Simulation summary

Crystal & Symmetry & Theory & Volume [Å³/atom] & measured \\
\hline
LiInO2 & #166 & r²SCAN+U & 11 & - \\
Cu2MgO4 & C2/c & LDA & 11 & - \\
Zn2FeO3 & #4 & r²SCAN+U & 12 & - \\
C15 TaV2 & #227 & PBE & 15 & volume 15.29 Å³/atom (diffraction) \\
ZrSnSe3 & R-3 & r²SCAN+rVV10 & 27 & - \\
(PBrCl2)(PCl5) & P1 & r²SCAN+D4 & 31 & - \\
Cs2TlGaF6 & #164 & r2SCAN & 24 & - \\
Zr3Hg & Pm-3n & r2SCAN & 22 & volume 21.48 Å³/atom (diffraction) \\
LaYH4Cl2 & #160 & r²SCAN+rVV10 & 16 & - \\
TiVCl6 & #148 & r²SCAN+U & 22 & - \\
TiCuSi & #129 & PBE & 14 & - \\
KNaLi2O2 & P4/nmm & r2SCAN & 12 & - \\
LiLa3NI3 & P-31m & r²SCAN+rVV10 & 29 & - \\
CsH4F5 & #43 & r2SCAN & 14 & - \\
ScHS & #129 & HSEsol & 12 & - \\
RbRuClF4 & Ima2 & r2SCAN & 20 & - \\